InGaAl2N4 (P3m1), biaxially strained by -2% in the (0001) plane
functional: PET-OMat-S+D3(BJ) (machine-learned potential)
V/N: 11.6 Å3/atom

Mo2SSeTe2 (P-6m2), ordered P-6m2 structure with 14% unlike-atom pairs
functional: DFT (LDA)
V/N: 20.7 Å3/atom

BaAlGaO3Br2 (P-62c)
functional: SevenNet-0 (machine-learned potential)
V/N: 20.5 Å3/atom

marcasite-type FeSe2 (Pnnm), +2% biaxial strain in the (010) plane
functional: LDA+U
V/N: 16.4 Å3/atom
measured: unstrained FeSe2 (Pnnm): volume = 16.48 Å³/atom (50 K, diffraction)

wurtzite GaP (P63mc)
functional: GFN1-xTB (tight binding)
V/N: 22.5 Å3/atom
measured: GaP (F-43m): volume = 20.24 Å³/atom (diffraction)

Mn5Si3 (P63/mcm)
functional: MACE-MPA-0 (machine-learned potential)
V/N: 11.8 Å3/atom
measured: volume = 12.38 Å³/atom (diffraction)

NiW (P4/mmm)
functional: SevenNet-l3i5 (machine-learned potential)
V/N: 13.3 Å3/atom

AlGa5P6 (Cm)
functional: SevenNet-l3i5 (machine-learned potential)
V/N: 20.8 Å3/atom

ScGaO3 (R3c), at 10 GPa
functional: DFT-PBE
V/N: 10.4 Å3/atom

CuAlSSe (R3m), biaxially strained by -2.25% in the (11-20) plane
functional: PET-MAD-S 1.6 (machine-learned potential)
V/N: 19.5 Å3/atom

HfSiC2 (Cm)
functional: DFT (LDA)
V/N: 12.1 Å3/atom

ordered Zr0.4Ti0.6N (R-3m), pressure: 6 GPa
functional: PET-OMat-S (machine-learned potential)
V/N: 10.4 Å3/atom

EuPbS2 (R-3m), biaxially strained by -4.5% in the (0001) plane
functional: DFT-PBE
V/N: 25.2 Å3/atom

Mn3IrN (Pm-3m), biaxially strained by +0.5% in the (001) plane
functional: DFT-PBEsol
remark: doubtful
V/N: 10.3 Å3/atom
measured: unstrained Mn3IrN (Pm-3m): volume = 11.98 Å³/atom (diffraction)

beta-MnO2 (P42/mnm)
functional: DFT-PBEsol
remark: not the ground state
V/N: 9.2 Å3/atom
measured: volume = 9.26 Å³/atom (diffraction)

K2TaNbO6 (P4/mmm), pressure: 10 GPa
functional: DFT (LDA)
V/N: 11.8 Å3/atom

Sn2SeO3 (R-3m)
functional: SevenNet-l3i5 (machine-learned potential)
V/N: 17.5 Å3/atom

LaBiAl2O6 (P4/mmm)
functional: DFT-PBEsol
V/N: 10.7 Å3/atom

ordered Sn0.25Si0.75 (P3m1), biaxially strained by +0.8% in the (0001) plane
functional: revPBE
V/N: 24.6 Å3/atom

La2Au2GeIn (P3m1), +1% uniaxial strain along [1-100]
functional: DFT-r2SCAN
V/N: 25.3 Å3/atom

BaSrTiSnO6 (Pmmm), pressure: 7.5 GPa
functional: rigid-ion Morse (force field)
V/N: 12.5 Å3/atom

MgBi2TiO6 (R-3), +1% biaxial strain in the (0001) plane
functional: DFT-PBEsol
V/N: 12.4 Å3/atom

Li3Ni3AgO8 (R-3m)
functional: SevenNet-l3i5 (machine-learned potential)
V/N: 9.9 Å3/atom

simple cubic Ge (Pm-3m)
functional: SevenNet-0 (machine-learned potential)
V/N: 19.5 Å3/atom
measured: Ge (Fd-3m): volume = 22.64 Å³/atom (298 K, diffraction)

CrNbN2 (P-6m2)
functional: DFT-PBEsol
remark: not the ground state
V/N: 9.3 Å3/atom

BiTaBr8 (P2/m)
functional: r2SCAN+D3(BJ)-ATM
V/N: 32.5 Å3/atom

Hf2TiMoSi4 (Pm), biaxially strained by -1% in the (001) plane
functional: DFT-PBE
V/N: 15.7 Å3/atom

Cu2InGaO4 (P2/m)
functional: DFT-PBE
V/N: 12.9 Å3/atom

AlB5N6 (P3m1), uniaxially strained by +2% along [1-100]
functional: PET-OMat-S+D3(BJ) (machine-learned potential)
V/N: 6.7 Å3/atom

Pd2AuAg (C2/m), pressure: 15 GPa
functional: EAM (force field)
V/N: 14.6 Å3/atom

Ti3Co3Ge2Si (P-62m), biaxially strained by -1.5% in the (0001) plane
functional: MACE-MPA-0 (machine-learned potential)
V/N: 13.4 Å3/atom

CsAg3O2 (P-3m1), biaxially strained by +1.6% in the (0001) plane
functional: DFT-PBE
V/N: 28.2 Å3/atom